Calculated properties

a fit to the RPA's screening (on r²SCAN's bands) gives K2MgCl4 (I4/mmm) an inverse screening length of 1.29 Å⁻¹.
DFT (r2SCAN) gives cubic VMnOs2 (Fm-3m) a magnetic moment of 0.97 μB/atom.
DD-r²SCANH with spin-orbit coupling gives orthorhombic GaSeBr (Pnma) a DD-r²SCANH direct–fundamental gap difference Eg,dir − Eg of 0.00 eV.
r²SCAN+rVV10 gives Cs2LiRhCl6 (P-3m1) a ΔHf of -1.82 eV atom⁻¹.
DFT (r2SCAN) gives LiPbIrF6 (R3) a magnetic moment of 0.00 μB/atom.
r²SCANh gives Lu3TaO7 (P-1) a magnetic moment of 0.00 μB/atom.
r²SCAN+rVV10 gives triclinic MoO3 (P-1) a shear modulus μ of 38 GPa and a Young's modulus of 94 GPa.
DFT (PBE) gives tetragonal Tm2WO6 (P4_2/mnm) (remark: 4f moments left out) a magnetic moment of 0.00 μB/atom.
DFT (r2SCAN) predicts that cubic MoSeI (F-43m) has a mass density of 6.70 g/cc, an E_hull (compound itself excluded from the hull) of 18 meV/atom and a cohesive energy Ec of 3.73 eV atom⁻¹.
DFT (r2SCAN) predicts that orthorhombic Sn (Pmma) has a ΔHf of 0.08 eV atom⁻¹. As measured, Sn (grey, Fd-3m) has a formation enthalpy of -2.1 kJ/mol (298 K).
r²SCAN+U gives Sr3V2Re2O12 (P4mm) a ΔHf of -2.56 eV atom⁻¹.
r²SCAN+rVV10 gives monoclinic RhSCl (P2/m) a volume of 18.6 Å^3/atom.
r²SCAN+U predicts that triclinic Sr2Co3O8 (P-1) has a mass density of 5.10 g/cc and an E_hull (compound itself excluded from the hull) of 70 meV/atom.
r²SCAN+U predicts that orthorhombic CdMnOF2 (Cmcm) has a volume of 12.3 Å^3/atom.
r²SCAN+D4 gives monoclinic Bi4I (C2/m) a ΔHf of -0.12 eV atom⁻¹.
r²SCAN+D4 predicts that triclinic Pt2Xe3F14 (P1) has a calculated band gap of 1.34 eV.
r²SCAN+U+rVV10 gives tetragonal BaCaCo2O5 (P4/nbm) a volume of 12.6 Å^3/atom.
a learned potential, harmonic, on a structure that the potential relaxed and DFT didn't predicts that Sm7Tl6Si2 (Cmmm) has a lowest zone-center optical phonon frequency (MLIP, imaginary shown as negative) of 24 cm^-1, a highest Γ-point phonon frequency without LO-TO splitting (machine-learning potential) of 450 cm^-1, a lowest phonon frequency at cell-doubling wavevectors from a machine-learning potential (negative if imaginary) of -6 cm^-1, a largest imaginary phonon frequency from a machine-learning potential (given as negative, 0 if none) of -6 cm^-1 and a maximum phonon frequency (machine-learning potential) of 453 cm^-1.
DFT (PBE) gives Al3O3N (R-3m) a shear modulus μ of 134 GPa and a Young's modulus of 332 GPa. Experiment gives Al3O3N (spinel, Fd-3m) a Young's modulus of 330 GPa (298 K).
DFT (PBE) gives rhombohedral TlSmS2 (R-3m) (remark: 4f levels left out) a calculated band gap of 1.66 eV.
r²SCAN+rVV10 predicts that NbNiTe2 (Pmna) has a volume of 22.8 Å^3/atom.
DFT (PBE) gives tetragonal Ti3Al (I4/mmm) a mass density of 4.23 g/cc, an E_hull (compound itself excluded from the hull) of 28 meV/atom, a cohesive energy Ec of 5.07 eV atom⁻¹ and a Fermi-level density of states of 1.06 per eV per atom. In experiments on Ti3Al (D0_19, P63/mmc), the density is 4.1 g/cm³.
a learned potential, on a structure that the potential relaxed and DFT didn't gives K2CoO2 (C2/c) a V_MLIP (MLIP-relaxed geometry, not DFT-relaxed) of 19.01 Å^3/atom, a formation energy from a machine-learning potential on its own relaxed structure without DFT relaxation of -1.306 eV atom⁻¹ and a MLIP energy above competing phases (MLIP-relaxed structure, no DFT relaxation) of 83 meV/atom.
DFT (r2SCAN) gives cubic Ca2AuSb (Fm-3m) a ΔHf of -1.02 eV atom⁻¹.
DFT (r2SCAN) gives tetragonal EuTa2O6 (P4/mmm) a ΔHf of -3.26 eV atom⁻¹.
r²SCAN+U predicts that monoclinic Fe2O3 (C2) has a maximum magnetic moment on an individual atom of 3.91 μ_B, a saturation magnetic polarisation Js of 0.53 T and an energy by which FM order is favored over the best competing order of -241.1 meV per magnetic atom. Measurements on Fe2O3 (maghemite (γ), inverse spinel, Fd-3m) find a saturation magnetisation of 0.522 T. Measurements on Fe2O3 (α, corundum, R-3c) find an ordered moment of 5 μB (for Fe, approximate, neutron diffraction).
DFT (r2SCAN) predicts that MnNi (Pnma) has a mass density of 7.92 g/cc, an E_hull (compound itself excluded from the hull) of 88 meV/atom, a cohesive energy Ec of 4.14 eV atom⁻¹ and a Fermi-level density of states of 0.41 per eV per atom.
DFT (r2SCAN) gives tetragonal La2Cu2O5 (P4/mmm) a magnetic moment of 0.00 μB/atom.
DFT (LDA) gives monoclinic LiSb3O8 (P2) a volume of 10.9 Å^3/atom. Experiment gives LiSb3O8 (P21/c) a volume of 11.20 Å³/atom (diffraction).
the learned potential PET-OMATPES, at its own relaxed structure and not DFT's predicts that hexagonal Ta3Cr3BP2 (P-62m) has a MLIP-relaxed volume of 12.58 Å^3/atom, a MLIP formation energy of the MLIP-relaxed structure of -0.687 eV atom⁻¹ and a MLIP E_hull (MLIP-relaxed structure) of 25 meV/atom.
DFT (r2SCAN) predicts that tetragonal CoNiPt2 (P4/mmm) has a volume of 13.3 Å^3/atom.
DFT (r2SCAN) predicts that K3PdBi (Cmcm) has a ΔHf of -0.32 eV atom⁻¹.